Simulation summary

TiMo$_{3}$Ge$_{8}$ in Pm, ε_[100] = -2%, uniaxial
functional: PET-OMAD-S (machine-learned potential)
cell volume per atom: 15.5 Å³ per atom

CdNaO2 in P4/mmm
functional: rSCAN
cell volume per atom: 12.1 Å³ per atom

half-Heusler VFeSb
functional: PBE+U
cell volume per atom: 16.2 Å³ per atom

Ti$_{2}$Nb$_{2}$CN$_{3}$ in I4/mmm
functional: LDA
cell volume per atom: 9.9 Å³ per atom

Ga$_{5}$NP$_{4}$ in R3m
functional: MACE-MPA-0 (machine-learned potential)
cell volume per atom: 19.0 Å³ per atom

CsInNb2O7 in P4/mmm
functional: GGA-PBEsol
cell volume per atom: 15.1 Å³ per atom

ZnIn2Se4 in Aem2
functional: MACE-MPA-0 (machine-learned potential)
cell volume per atom: 28.5 Å³ per atom
observed: ZnIn2Se4 (I-4): volume = 26.60 Å³/atom (diffraction)

TaNbW2O8 in Pm
functional: PET-OMAD-S (machine-learned potential)
cell volume per atom: 11.3 Å³ per atom

SrTiNi2Zn in Amm2, +1% biaxial strain in the (001) plane
functional: PET-OMat-S (machine-learned potential)
cell volume per atom: 19.0 Å³ per atom

wurtzite gallium antimonide in P6$_{3}$mc
functional: PET-OMat-S (machine-learned potential)
cell volume per atom: 30.0 Å³ per atom

rock-salt ZrN in Fm-3m, +0.75% uniaxial strain along [001]
functional: GGA-PBEsol
cell volume per atom: 11.9 Å³ per atom
observed: unstrained ZrN (Fm-3m): volume = 11.99 Å³/atom (diffraction)

CoPdSi2 in P21
functional: GGA-PBE
cell volume per atom: 12.6 Å³ per atom